Calculated properties

Compound	Space group	Case	experiment	Method	Computed E_gap [eV]
CdYO2Br	No. 11	-	-	HSE06@PBE	3.81
(010) ordered Ta0.5Nb0.5As0.5P0.5 surface	No. 44	8.5 Å film	-	optB88-vdW	0.00
TaNbO5	No. 10	-	-	HSE06	4.10
AlTaO4	P2/c	(001) surface, 4.9 Å film	-	GLLB-SC	5.27
(100) ordered Sr0.5Ca0.5TiO3 surface	No. 121	8.1 Å film	-	PBE	2.49
(110) half-Heusler LiMgAs surface	-	6.6 Å film	-	HSE06@PBE	1.88
NiFe	No. 166	-	-	r2SCAN	0.00
(110) beta-gallium mononitride surface	-	8.0 Å film	bulk GaN (cubic, F-43m): band gap 3.3 eV	PBE0@PBE	3.44
ordered GeS0.5Se0.5	No. 26	isolated sheet, 1 layer	bulk GeS0.5Se0.5 (alloy, Pnma): band gap 1.28 eV (optical absorption)	LDA	0.95
MgBe3O4	No. 8	-	-	HSE06@PBE	7.28
ZnSnSb2	I-42d	(110) surface, 8.9 Å film	bulk ZnSnSb2 (chalcopyrite, I-42d): band gap 0.4 eV (298 K)	HSEsol	0.55
ordered W0.5Mo0.5S2	No. 8	isolated sheet, 2 layers	W0.5Mo0.5S2 (alloy, P63/mmc): band gap 2.2 eV (1 layer, 300 K, scanning tunnelling spectroscopy)	HSE06	1.84